| Compound | Symmetry | Case | Method | Remark | Result | observed |
|---|---|---|---|---|---|---|
| Pd | Fm-3m, No. 225 | - | vdW-DF3-opt1 | - | calculated band gap 0.0 eV | band gap = 0 eV (a metal, no gap) |
| Au3In2Pd2 | C2/m, No. 12 | - | MACE-MPA-0 (machine-learned potential) | - | formation energy -0.3 eV/atom | - |
| C3Ge2HfSi4 | Imm2, No. 44 | - | DFT-LDA | - | density of states within about 0.2 eV of the Fermi level 0.240 states/eV per atom | - |
| Au2Cu9Ni3Pt | Cm, No. 8 | - | EAM (force field) | - | lowest optical phonon at the zone centre (negative if imaginary) 45.17 cm⁻¹ | - |
| Cu2IrNi | I4/mmm, No. 139 | - | GGA-PBEsol | - | volume 12 Å³/atom | - |
| YLuSi2O7 | C2 | on the lattice of YLuGe2O7 | HSE | - | calculated band gap 6.3 eV | - |
| FeGa2MnPt4 | P4/mmm, No. 123 | - | DFT-LDA | - | bulk modulus 229 GPa | - |
| BGaN2 | R3m, No. 160 | - | PET-OMat-S (machine-learned potential) | - | volume 9 Å³/atom | - |
| Al5NiPtRu3 | P4mm, No. 99 | - | DFT-LDA | - | density of states within about 0.2 eV of the Fermi level 0.437 states/eV per atom | - |
| Al2BN4Y | P2/m, No. 10 | - | SCAN | - | calculated smallest direct gap 1.416 eV | - |
| Fe2Ga2Hf2IrRh | P-4m2, No. 115 | - | GGA-PBEsol | - | reflectance at 589 nm 49.45 %; refractive index at 589 nm 3.911; extinction coefficient at 589 nm 2.614; refractive index at 193 nm 1.679; extinction coefficient at 193 nm 2.231 | - |
| C3La2V2 | C2/m, No. 12 | - | r²SCAN | - | density 6.165 g/cm³; mean distance to the nearest neighbour 2.168 Å; lattice constant a 10.69 Å; lattice constant b 3.660 Å; lattice constant c 5.930 Å; β of the conventional cell 105.2 ° | - |
| ZrTaV6 | Amm2 | on the lattice of ZrTaNb6 | MACE-MPA-0 (machine-learned potential) | doubtful: a control may not isolate what it is meant to, or may not be quite as described | shear modulus (Hill average) 23.19 GPa; Young's modulus (Hill average) 61.73 GPa | - |
| Zr6O3N | R32 | R32 order with 50% unlike pairs | SevenNet-l3i5 (machine-learned potential) | - | formation energy -1.9 eV/atom | - |
| As2Ga6N3Sb | Cm, No. 8 | - | PET-MAD-S 1.6 (machine-learned potential) | - | shear modulus (Hill average) 50.47 GPa; Young's modulus (Hill average) 128.6 GPa; Poisson's ratio (Hill average) 0.274; longitudinal speed of sound in a polycrystal 5.250 km/s; transverse speed of sound in a polycrystal 2.928 km/s; elastic Debye temperature 375.9 K | - |
| NOSb | I212121, No. 24 | - | PET-MAD-S 1.6 (machine-learned potential) | - | volume 21 Å³/atom | - |
| CuMnO2 | P-1, No. 2 | - | HSE | - | calculated band gap 2.1 eV | - |
| Bi9S2Se4 | P-1, No. 2 | - | AM05 | doubtful: it includes the strain energy of another functional's geometry | formation energy -0.2 eV/atom | - |
| murdochite-type Mg6MnO8 | - | +1% strain along [001], no Poisson relaxation | DFT-LDA | - | largest spin moment on one atom 2.660 μB | - |
| HgSSi | P3m1, No. 156 | - | r²SCAN+rVV10 | - | median energy of the optical transitions 2.306 eV | - |
| Rb2Na2Pb4SbAs3 | Cm | -1% biaxial strain in the (001) plane | r²SCAN | - | hole mass (harmonic mean over directions) 0.410 m_e; energy relative to the unstrained cell 0.988 meV/atom; mean in-plane stress, positive in tension -0.483 GPa | - |
| CdLa2O2PdSb2 | P-4m2, No. 115 | - | MACE-MPA-0 (machine-learned potential) | - | lowest optical phonon at the zone centre (negative if imaginary) 53.08 cm⁻¹ | - |
| C8H22N2O20 | P-1, No. 2 | under 3 GPa pressure | HSE06+D3(BJ) | - | calculated band gap 4.8 eV | C8H22N2O20 (P-1) at ambient pressure: optical gap = 4.01 eV |
| C16H11BrO | P21/c, No. 14 | under 3 GPa pressure | HSE06+D3 | - | lattice constant a 8.700 Å; lattice constant b 7.686 Å; lattice constant c 16.73 Å; density 1.901 g/cm³; mean distance to the nearest neighbour 1.173 Å; shortest distance from H to its first shell of neighbours 1.077 Å | - |